formula, symmetry, system, lab value, theory, remark, calculated band-gap energy [eV]
Mg2NiCd2Zn, F222, "+2% uniaxial strain along [100], other dimensions held", -, PBEsol, -, 0.00
NbMo4, I4/mmm, -, -, r2SCAN, -, 0.00
rhombohedral La1 O3 Rh1, R-3c, -, La1 O3 Rh1 (Pnma): band gap 1.35 eV, HSEsol, -, 2.21
orthorhombic ordered W0.5Mo0.5O3, Pmm2, +1.5% uniaxial strain along [001], -, GW (G₀W₀@PBE), -, 0.91
orthorhombic Be1 Br1 I1, Ima2, -2.4% biaxial strain in the (001) plane, -, PBEsol, -, 4.83
tetragonal O4 P1 Sc1, I-4, -, "O4 P1 Sc1 (I41/amd): optical gap 7.5 eV (powder, exciton peak in VUV luminescence excitation spectrum)", r2SCAN, -, 5.79
K2TaCl6, Fm-3m, +3% uniaxial strain along [110], -, r2SCAN, -, 0.00
GaAl3B2As6, Cm, -0.5% biaxial strain in the (001) plane, -, HSEsol, -, 1.00
monoclinic H4 Mg1 O4 Zn1, P2/m, +2.4% biaxial strain in the (100) plane, -, GW (G₀W₀@PBE), -, 5.40
hexagonal C1 In1 Sc1 Ta1, P6_3mc, -, -, PBE, -, 0.00
trigonal S5 Se1 Sn3, P3m1, -, -, HSE06@PBE, -, 1.44
tetragonal Ge1 Hf3 O8, P-4m2, -, -, RPBE, -, 1.32
hexagonal In7 Li1, P-6m2, -, -, PBE, -, 0.00
KScTi2O6, Amm2, -, -, PBE, -, 2.47
rhombohedral ordered Sn0.125Ge0.875, R3, +1.2% biaxial strain in the (0001) plane, "Sn0.125Ge0.875 (alloy, Fd-3m): band gap 0.44 eV (film, 295 K, micro-photoluminescence peak of the direct band-edge emission)", SCAN, -, 0.00
monoclinic Ge1 O3 S1, P2_1/m, -, -, LDA, doubtful: it relaxed to a cell whose proportions differ from the given one's by over 8%, 2.95
NaSbN2, R-3m, -, -, HSE06@PBE, -, 2.68
MoGe, P6/mmm, on the lattice of FeGe, -, optB88-vdW, -, 0.00
orthorhombic Os1 Se1 Sn1, Pmn2_1, -, -, PBE, -, 0.60
monoclinic Ge4 O8 Sn1 Ti1, P2/m, on the lattice of Ge4HfSnO8, -, PBEsol, -, 0.82
orthorhombic Ga2 Nb1 Ti1, Pmmm, -1.5% biaxial strain in the (001) plane, -, LDA, -, 0.00
tetragonal Lu1 S4 V1, I4_1/amd, -3% uniaxial strain along [110], -, HSE06, -, 1.37
Na3OBr, Pm-3m, -, -, HSE06@PBE, -, 3.36
orthorhombic Au1 Cl1 I1 Na1, Pmm2, -, -, PBE, -, 0.83
monoclinic Al1 In1 N10 Sc8, P2/m, +3% biaxial strain in the (001) plane, -, LDA, -, 0.16
hexagonal ordered K0.5Li0.5Se, P6_3/mmc, -, -, PBEsol, -, 0.18
beta-TeO3, -, -, "band gap 3.25 eV (VF3-type rhombohedral (phase I, beta-TeO3), powder)", LDA, -, 1.06
S1 Se1 Sn1, -, freestanding sheet, -, HSE06@PBE, -, 1.63
trigonal In1 N3 Sc2, P-3m1, -, -, PW91+SOC, -, 1.05
Ti3CN2, Fmmm, -, -, LDA, -, 0.00
tetragonal K1 Nb1 O3, P4mm, -0.75% uniaxial strain along [110], -, r²SCAN+D3(BJ)-ATM, -, 2.02
rhombohedral Be1 Hg3 S3 Se1, R3m, -, -, RPBE, -, 0.00